Calculated properties

DD-r2SCANH gives neutral V_In in ordered In0.8Ga0.2P (I-4, #82) (30-atom cell) a computed largest eigenvalue gap in the neighborhood of the Fermi level of 0.711 eV, a computed energy gap between occupied and unoccupied states of 0.545 eV, a net magnetic moment of the simulation cell (spin only) of 3 μ_B and a largest atomic spin magnetic moment of 0.447 μ_B. In experiments on undoped In0.8Ga0.2P (alloy, F-43m), the band gap is 1.54 eV (single crystal, 300 K, direct, absorption). GW (G₀W₀@r2SCAN) predicts that a neutral Se-on-S antisite (site 1 of 3) in Hg2Zn3S3Se2 (R3m) (40-atom cell) has a computed largest eigenvalue gap in the neighborhood of the Fermi level of 0.624 eV and a computed energy gap between occupied and unoccupied states of 0.624 eV. PBEsol gives Ag6TaNbS8 (P-4m2, #115) a computed largest eigenvalue gap in the neighborhood of the Fermi level of 1.661 eV and a computed energy gap between occupied and unoccupied states of 1.661 eV. GW (G₀W₀@r2SCAN) predicts that Ta_Ga in Ga2Te5 (I4/m, #87) (1 in 8) has a computed largest eigenvalue gap in the neighborhood of the Fermi level of 0.901 eV and a computed energy gap between occupied and unoccupied states of 0.312 eV. In experiments on Ga2Te5 (I4/m), the smallest direct gap is 1.36 eV (film, optical absorption corrected for scattering). DD-r2SCANH gives Rh_Sr in antiferrodistortive SrTiO3 (1 in 8) a computed largest eigenvalue gap in the neighborhood of the Fermi level of 3.238 eV, a computed energy gap between occupied and unoccupied states of 3.238 eV, a net magnetic moment of the simulation cell (spin only) of 3 μ_B and a largest atomic spin magnetic moment of 2.399 μ_B. As measured, undoped SrTiO3 (perovskite, I4/mcm) has a band gap of 3.26 eV (single crystal, 3 K, optical absorption). LC-ωPBE gives neutral V_Li (site 2 of 3) in Li3LaAt6 (C2, #5) (30-atom cell) a computed largest eigenvalue gap in the neighborhood of the Fermi level of 4.283 eV, a net magnetic moment of the simulation cell (spin only) of 1 μ_B and a largest atomic spin magnetic moment of 0.466 μ_B. r2SCAN+D3(BJ)-ATM gives neutral He_i in HfVSi2O7 (C2, #5) (33-atom cell) a computed largest eigenvalue gap in the neighborhood of the Fermi level of 2.077 eV and a computed energy gap between occupied and unoccupied states of 2.077 eV. r2SCAN+rVV10 predicts that Sb_P (site 2 of 4) in RuSi4P4 (P1, #1) (1 in 16) (remark: doubtful: the cell isn't fully relaxed) has a computed largest eigenvalue gap in the neighborhood of the Fermi level of 1.590 eV and a computed energy gap between occupied and unoccupied states of 1.590 eV. Experiment gives undoped RuSi4P4 (P1) an optical gap of 1.9 eV (at an unstated temperature, by diffuse reflectance). sX-LDA gives neutral Te_Se (next to 3 Cd and 1 Hg) in Cd2HgSe2Te (Cm, #8) (36-atom cell) a computed largest eigenvalue gap in the neighborhood of the Fermi level of 0.580 eV and a computed energy gap between occupied and unoccupied states of 0.580 eV. HSE06 gives a neutral Se vacancy (next to 2 Cd and 2 Zn) in Cd3ZnSe4 (Amm2) (32-atom cell) a computed largest eigenvalue gap in the neighborhood of the Fermi level of 1.610 eV and a computed energy gap between occupied and unoccupied states of 1.610 eV. PBEsol+U predicts that Sc_Ta in Ta2O5 (Cmmm, #65) (1 in 12) (remark: doubtful: the moment doesn't fit the electron count, so bands are partly filled on this k-mesh) has a computed largest eigenvalue gap in the neighborhood of the Fermi level of 2.089 eV and a computed energy gap between occupied and unoccupied states of 0.000 eV. As measured, undoped Ta2O5 (phase not stated) has a band gap of 4.2 eV (300 K). evGW0@r2SCAN gives ordered Cd0.25Zn0.75Te (P1, #1) a computed largest eigenvalue gap in the neighborhood of the Fermi level of 2.099 eV and a computed energy gap between occupied and unoccupied states of 2.099 eV. HSE06 gives a vanadium substitutional on Zn in ilmenite-type ZnTiO3 (R-3, #148) (1 in 14) a computed largest eigenvalue gap in the neighborhood of the Fermi level of 2.839 eV, a computed energy gap between occupied and unoccupied states of 1.849 eV, a net magnetic moment of the simulation cell (spin only) of 3 μ_B and a largest atomic spin magnetic moment of 2.313 μ_B. Experimentally, undoped ZnTiO3 (R-3) has a band gap of 3.06 eV. OFR2 gives Mg substituting for Ca in K2NiF4-type Ca2SiO4 (I4/mmm) (1 in 10) a computed largest eigenvalue gap in the neighborhood of the Fermi level of 4.612 eV and a computed energy gap between occupied and unoccupied states of 4.612 eV. HSE06 gives neutral V_In (site 2 of 4) in InAlPSb (P1, #1) (32-atom cell) (remark: doubtful: the moment doesn't fit the electron count, so bands are partly filled on this k-mesh) a computed largest eigenvalue gap in the neighborhood of the Fermi level of 0.485 eV, a computed energy gap between occupied and unoccupied states of 0.000 eV, a net magnetic moment of the simulation cell (spin only) of 2 μ_B and a largest atomic spin magnetic moment of 0.332 μ_B. PBEsol gives Mg2PN3 (Cmc2_1, #36) a computed largest eigenvalue gap in the neighborhood of the Fermi level of 3.618 eV and a computed energy gap between occupied and unoccupied states of 3.618 eV. When Mg2PN3 (Cmc21) is measured, the band gap is 5.0 eV (powder, diffuse reflectance). DD-r2SCANH gives BaPbTi2O6 (Amm2, #38) a computed largest eigenvalue gap in the neighborhood of the Fermi level of 4.000 eV and a computed energy gap between occupied and unoccupied states of 4.000 eV. r2SCAN+rVV10 gives α-GeSe (Pnma) a computed largest eigenvalue gap in the neighborhood of the Fermi level of 1.015 eV and a computed energy gap between occupied and unoccupied states of 1.015 eV. As measured, GeSe (Pnma) has a band gap of 1.2 eV (optical). TASK gives Bi2O2Se (I4/mmm, #139) a computed largest eigenvalue gap in the neighborhood of the Fermi level of 1.397 eV and a computed energy gap between occupied and unoccupied states of 1.397 eV. HSE06 gives O_S in Ag2In2SSe3 (C2, #5) (1 in 4) a computed largest eigenvalue gap in the neighborhood of the Fermi level of 1.012 eV and a computed energy gap between occupied and unoccupied states of 1.012 eV. HSE06 predicts that As_S (site 5 of 8) in ordered Mg0.375Zn0.625S (P3m1, #156) (1 in 24) has a computed largest eigenvalue gap in the neighborhood of the Fermi level of 2.180 eV, a computed energy gap between occupied and unoccupied states of 0.000 eV, a net magnetic moment of the simulation cell (spin only) of 1 μ_B and a largest atomic spin magnetic moment of 0.343 μ_B. PBE0 gives In3Ga4AlSb8 (Cm, #8) a computed largest eigenvalue gap in the neighborhood of the Fermi level of 0.888 eV and a computed energy gap between occupied and unoccupied states of 0.888 eV. MS1 predicts that Mo2VReTe8 (Imm2, #44) has a computed largest eigenvalue gap in the neighborhood of the Fermi level of 0.571 eV and a computed energy gap between occupied and unoccupied states of 0.571 eV. SCAN+rVV10 gives Al15SiP12As4 (Imm2) a computed largest eigenvalue gap in the neighborhood of the Fermi level of 1.574 eV and a computed energy gap between occupied and unoccupied states of 0.000 eV.